{"formula": "aluminium oxide (Al₂O₃)", "sg": "R-3, #148", "case": "+1% uniaxial strain along [0001]", "measured": "unstrained Al2O3 (R-3c): band gap 8.8 eV", "xc": "DFT-HSE06", "theoretical smallest direct gap [eV]": 7.711}
{"formula": "Al₈P₂As₃Sb₃", "sg": "P3m1, #156", "xc": "DFT-r2SCAN", "volume [Å3/atom]": 24.6}
{"formula": "MnFe", "sg": "Pm-3m, #221", "case": "+1.5% uniaxial strain along [111]", "xc": "MACE-MPA-0 (machine-learned potential)", "strain energy [meV per atom]": 2.310, "uniaxial stress (tension positive) [GPa]": 4.353}
{"formula": "CuCoTiO4", "sg": "Imma", "case": "-1.5% biaxial strain in the (001) plane, other dimensions held", "xc": "DFT-PBEsol", "⟨dNN⟩ [Å]": 1.923, "d_min(Ti–first shell) [Å]": 1.961, "largest Ti–ligand distance in the first coordination shell [Å]": 1.962}
{"formula": "HfTiSiGe", "sg": "Pmm2, #25", "case": "at 2 GPa", "xc": "DFT-PBEsol", "theoretical band gap [eV]": 0.00}
{"formula": "Sc3InN4", "sg": "Cmmm", "case": "+2.4% biaxial strain in the (001) plane, other dimensions held", "xc": "DFT-HSE06", "theoretical smallest direct gap [eV]": 1.807}
{"formula": "Sn₄ZrSe₁₀", "sg": "P-3m1, #164", "xc": "rVV10", "remark": "doubtful: the gap is so narrow that the bands may be inverted", "effective mass of electrons [m_e]": 0.36}
{"formula": "CsH₂SbO₄", "sg": "P2₁, #4", "xc": "HSE06@PBE", "theoretical smallest direct gap [eV]": 4.582}
{"formula": "4H-SiC", "sg": "P63mc", "case": "+2.4% biaxial strain in the (0001) plane, other dimensions held", "xc": "GFN1-xTB (tight binding)", "strain energy [meV per atom]": 20.11, "average in-plane stress (tensile positive) [GPa]": 11.29}
{"formula": "HfSi₃C₂Ge₂", "sg": "P3m1, #156", "xc": "rVV10", "volume [Å3/atom]": 15.6}
{"formula": "Fe2Co2PtNi3", "sg": "P4mm", "case": "-2% uniaxial strain along [001]", "xc": "DFT-PBE", "volume [Å3/atom]": 11.7}
{"formula": "Fe3Co5", "sg": "Amm2", "case": "-2.4% biaxial strain in the (001) plane", "xc": "MEAM (force field)", "volume [Å3/atom]": 11.1}